Calculated properties

compound & space group & system & functional & remark & result & experiment \\
\hline
beta-Sn3N4 & P63/m & - & DFT-HSE06 & - & electron effective mass 0.15 m_0 & - \\
tetragonal Y2PdGe2 & P4/mbm, #127 & (100) face, 13.5 Å film & DFT-PBEsol & - & E_vac − EF 3.32 eV & - \\
trigonal TlPtAsO6 & P312, #149 & - & DFT-PBEsol & - & min. optical phonon freq. at Γ (imag. as negative) 97.68 cm^-1 & - \\
ZrRu2Si2 & I4/mmm & (100) surface, 4.1 Å film & DFT-HSE06 & - & computed energy gap 0.00 eV & - \\
monoclinic AgCu3Au4Sn4 & C2/m, #12 & (010) face, 13.1 Å film & DFT-PBEsol & doubtful: the k-mesh, or the interpolation on it, may be too coarse & E_vac − EF 4.61 eV & - \\
monoclinic Si3Ge2Sn & Cm, #8 & (010) face, 8.0 Å film, hydrogen-capped & DFT (LDA) & - & valence band maximum below the vacuum level 4.55 eV & - \\
In6AsSb5 & P-1 & S substituting for Sb (site 3 of 3), 1 in 10 & DFT-HSE06 & - & energy of substitution -0.96 eV & - \\
trigonal InGeGaTe3 & P3m1, #156 & Ga-site Si (Si_{Ga}), 1 in 4 & DFT-PBEsol & doubtful & energy of substitution 0.69 eV & - \\
hexagonal MgCuAs & P63mc, #186 & - & DFT-PBEsol & - & bulk modulus K 87 GPa & - \\
rhombohedral Sr3CoRuO6 & R-3c, #167 & - & r2SCAN+rVV10 & - & largest single-site spin moment (m_max) 2.638 μB & - \\
monoclinic gallium tantalate (GaTaO4) & C2/m, #12 & (110) face, 3.6 Å film & DFT-HSE06 & - & computed energy gap 5.27 eV & bulk GaTaO4 (P2/c): band gap = 4.61 eV (powder, diffuse reflectance) \\
In5Al2As7 & I-4m2 & Cd substituting for In (site 3 of 3), 1 in 10 & DFT-r2SCAN & doubtful: the moment doesn't fit the electron count, so bands are partly filled on this k-mesh & computed maximum gap around the Fermi energy 0.565 eV; computed HOMO-LUMO energy gap ΔEHL 0.000 eV & - \\